Simulation summary

Q: What does r²SCAN give for hcp tantalum (remark: without LO-TO splitting)?
A: The top zone-centre optical mode is 192 cm^-1.

Q: What does SevenNet-0 (machine-learned potential) give for trigonal ScInGa₂O₆ (P3m1, no. 156)?
A: The elastic stiffness constant C44 is 62.94 GPa, the polycrystalline Poisson's ratio ν (Hill average) is 0.367, the polycrystalline longitudinal elastic wave velocity vl is 6.453 km s⁻¹, the speed of sound (shear waves, polycrystal) is 2.954 km s⁻¹ and the ΘD (elastic) is 433.4 K.

Q: What does MACE-MPA-0+D3(BJ) (machine-learned potential) give for rhombohedral Mg₂SiGeO₆ (R3, no. 146) (+0.5% biaxial strain parallel to (0001))?
A: The atomic volume is 9.4 Å³/atom.

Q: What does r²SCAN give for cubic Li₃Pb (Fm3̄m, no. 225)?
A: The electronic DOS in a window of about ±0.2 eV centered on the Fermi energy is 0.315 states/eV per atom, the average Fermi velocity is 8.587 10⁵ m/s, the GH is 18.19 GPa, the isotropic Young's modulus in the Voigt–Reuss–Hill (VRH) scheme is 44.56 GPa, the elastic stiffness constant C11 is 36.22 GPa and the elastic stiffness constant C12 is 22.40 GPa.

As measured, unstrained Ni3Pb2S2 (R-3m) has a volume of 17.51 Å³/atom (diffraction).
Task: estimate the SCAN result for shandite (Ni₃Pb₂S₂) (+3% biaxial strain parallel to (0001)).
Answer: atomic volume 18.2 Å³/atom

As measured, unstrained Cu2O (Pn-3m) has a volume of 12.97 Å³/atom (diffraction).
Q: What does PET-OMat-S (machine-learned potential) give for cubic cuprous oxide (Pn3̄m, no. 224) (-3% [111] uniaxial strain)?
A: The atomic volume is 13.1 Å³/atom.

Q: What does MACE-MPA-0 (machine-learned potential) give for cubic KBiHf₂O₆ (Fm3̄m, no. 225)?
A: The relative total energy (Amm2 phase taken as zero) is 140.1 meV atom⁻¹.

Task: estimate the GGA-PBE result for tetragonal MgZnO₂ (P4/mmm, no. 123) (-2.25% biaxial strain parallel to (100)).
Answer: lowest Γ-point phonon frequency excluding acoustic modes (imaginary reported as negative) 175.4 cm^-1 and average high-frequency dielectric constant 4.226